DFT results

Measurements on Ni2Si (Pnma) find a band gap of 0 eV (metallic, no gap). When Ni<sub>2</sub>Si (P-62m) is calculated with r2SCAN+rVV10, the calculated band gap is 0.0 eV.
When CaSrAgGa (F-43m) is calculated with HSE06 hybrid DFT (remark: doubtful: it includes the strain energy of another functional's geometry), the formation energy is -0.3 eV per atom.
We ran PET-OMAD-S (machine-learned potential) on TaMoN<sub>2</sub> (Cmc2<sub>1</sub>) (remark: without LO-TO splitting) and found that its highest zone-center phonon frequency is 558 cm⁻¹.
Measurements on unstrained GaSe (R3m) find a band gap of 2.0 eV. We ran GW (G₀W₀@r2SCAN) on γ-GaSe (R3m) (+1.5% shear strain between [11-20] and [1-100]) and found that its calculated band gap is 2.2 eV.
When Sc2GeSb (R-3m) is calculated with OFR2, the density of states within about 0.2 eV of the Fermi level is 0.546 states/eV per atom and the mean Fermi velocity is 5.105 10⁵ m/s.
We ran WC on ZrMn<sub>2</sub> (I4/mmm) and found that its volume is 14 Å³ per atom.
When Sc<sub>3</sub>SeTe<sub>2</sub> (Immm) is calculated with HISS+SOC, the density of states within about 0.2 eV of the Fermi level is 0.440 states/eV per atom.
We ran DFT-LDA on CuPO2 (I-42d) and found that its formation energy is -0.6 eV per atom.
When Zn<sub>2</sub>InNO<sub>2</sub> (Cmc2<sub>1</sub>) is calculated with PBE0, the lowest optical phonon at the zone centre (negative if imaginary) is 94.24 cm⁻¹.
When Sc<sub>3</sub>CuIn<sub>2</sub>Al<sub>3</sub> (P-62m) is calculated with HSE06 hybrid DFT, the density of states within about 0.2 eV of the Fermi level is 0.420 states/eV per atom.
When LaNiZn (P4/nmm) (on the lattice of LaNiAl) is calculated with HISS, the density of states within about 0.2 eV of the Fermi level is 0.902 states/eV per atom.
When SnHfSiGeO<sub>7</sub> (P1) is calculated with optPBE-vdW (remark: doubtful: the cell and its end members may not have kept one structure), the energy of mixing from SnHfGe2O7 and SnHfSi2O7 in the C2 structure is 3.484 meV/atom.
When rhombohedral Na2AgTlCl6 (R3) is calculated with DFT-LDA, the volume is 23 Å³ per atom.
When Rh<sub>2</sub>CdAu<sub>3</sub>Zn<sub>6</sub> (I4mm) is calculated with r2SCAN+SOC, the formation energy is -0.3 eV per atom.
We ran HSE06 hybrid DFT on MgHgO2 (R-3m) and found that its calculated band gap is 3.2 eV.
When K<sub>2</sub>ScBiTe<sub>4</sub> (P2/m) is calculated with mBEEF, the volume is 35 Å³ per atom.
When Hf<sub>2</sub>Mo<sub>2</sub>C<sub>3</sub> (I4/mmm) is calculated with DFT (PBEsol), the resistivity at 300 K is 31 μΩ cm.
When YSc<sub>2</sub>InN<sub>4</sub> (Pmmm) (biaxial ε<sub>∥</sub> = +0.75%, (010) plane) is calculated with LAK, the calculated smallest direct gap is 1.289 eV.
We ran DFT (PBEsol) on NaCdClBr<sub>2</sub> (P2<sub>1</sub>/m) and found that its calculated band gap is 3.1 eV.
We ran PET-OMat-S (machine-learned potential) on CaNb<sub>2</sub>Ru<sub>3</sub> (P4/mmm) (remark: without LO-TO splitting) and found that its highest zone-center phonon frequency is 261 cm⁻¹.
When CuInSe2 (I-42d) is measured, the thermal conductivity is 3.7 W/(m K) (298 K). When CuInSe<sub>2</sub> (P3m1) is calculated with DFT (PBEsol) (remark: doubtful: two programs disagree under PBEsol), the lattice thermal conductivity along the c axis at 300 K is 3.311 W/(m K).
We ran DFT-LDA on YSc<sub>2</sub>In<sub>3</sub>N<sub>6</sub> (P3m1) and found that its calculated band gap is 1.1 eV.
We ran HSE06 hybrid DFT on Nb<sub>2</sub>RuZn (P4/mmm) and found that its calculated band gap is 0.0 eV.
When Y<sub>2</sub>ZnGeO<sub>6</sub> (R3) is calculated with r2SCAN+D3(BJ)-ATM (remark: without LO-TO splitting), the highest zone-center phonon frequency is 701 cm⁻¹.
When Ca<sub>2</sub>Ni<sub>3</sub>P<sub>4</sub> (P-4m2) is calculated with PET-OMat-S (machine-learned potential) (remark: without LO-TO splitting), the highest zone-center phonon frequency is 379 cm⁻¹.
When Hf<sub>2</sub>N<sub>2</sub>Se (P-3m1) is calculated with DFT (PBEsol) (remark: without LO-TO splitting), the highest zone-center phonon frequency is 600 cm⁻¹.
We ran HSE06+D3(BJ) on Ga<sub>2</sub>IClBr<sub>4</sub> (P1) and found that its mean electron effective mass is 0.81 electron masses.
We ran HISS+SOC on MAX-phase Ta<sub>2</sub>GaC and found that its calculated band gap is 0.0 eV.
When SrMgAu<sub>2</sub>Si<sub>2</sub> (P-3m1) is calculated with r2SCAN meta-GGA, the density of states within about 0.2 eV of the Fermi level is 0.350 states/eV per atom, the Drude plasma energy (mean over directions) is 4.644 eV, the Drude plasma energy (in the basal plane) is 4.903 eV, the Drude plasma energy (along c) is 4.076 eV, the resistivity times mean free path, ρλ (mean over directions) is 16.76 10⁻¹⁶ Ω m² and the resistivity times mean free path, ρλ (in the basal plane) is 15.92 10⁻¹⁶ Ω m².
When Sr<sub>2</sub>ZnTe<sub>2</sub>F<sub>2</sub> (P-4m2) (biaxial ε<sub>∥</sub> = +2.4%, (100) plane) is calculated with DFT (PBEsol), the lowest optical phonon at the zone centre (negative if imaginary) is 58.68 cm⁻¹, the mean electronic relative permittivity is 5.796 and the long-wavelength refractive index (mean over directions) is 2.408.
We ran DFT (PBEsol) on cubic MgRbCl<sub>3</sub> and found that its lowest optical phonon at the zone centre (negative if imaginary) is 67.28 cm⁻¹.
When Al<sub>5</sub>N<sub>2</sub>P<sub>2</sub>As (R3m) (-3% [1-100] uniaxial strain) is calculated with r2SCAN meta-GGA, the density of states within about 0.2 eV of the Fermi level is 0.034 states/eV per atom, the energy relative to the unstrained cell is 6.445 meV/atom and the uniaxial stress, positive in tension is -4.235 GPa.